{"compound": "B19 MoRh", "method": "DFT (PBEsol)", "ΔHf [eV atom⁻¹]": -0.22}
{"compound": "In2GaAlSe4", "space_group": "C2", "method": "hybrid DFT (HSE06)", "calculated band-gap energy [eV]": 1.90}
{"compound": "indium(II) telluride", "space_group": "C2/m", "system": "cell parameters taken from InSe", "method": "MACE-MPA-0+D3(BJ) (machine-learned potential)", "min. optical phonon freq. at Γ (imag. as negative) [1/cm]": 23.74}
{"compound": "CuAu2Zn3", "space_group": "P4/mmm", "method": "hybrid DFT (HSE06)", "mean density of states in a window of roughly ±0.2 eV centred on EF [states/eV per atom]": 0.207}
{"compound": "barium metastannate", "space_group": "R-3c", "system": "cell parameters taken from PbSnO3", "method": "mTASK", "calculated band-gap energy [eV]": 2.88, "measured": "unstrained BaSnO3 (cubic perovskite, Pm-3m): band gap = 2.95 eV (single crystal, optical transmission)"}
{"compound": "Sr2GaO4", "space_group": "I4/mmm", "method": "hybrid DFT (HSE06)", "cell volume per atom [A^3/atom]": 13.6}
{"compound": "YAlSn", "space_group": "P-6m2", "system": "cell parameters taken from LaAlSn", "method": "hybrid DFT (HSE06)", "mean density of states in a window of roughly ±0.2 eV centred on EF [states/eV per atom]": 0.257, "mean carrier speed at the Fermi energy [10⁵ m/s]": 5.325}
{"compound": "IrPb", "space_group": "P63/mmc", "method": "DFT (r2SCAN)", "cell volume per atom [A^3/atom]": 21.0, "measured": "volume = 19.21 Å³/atom (diffraction)"}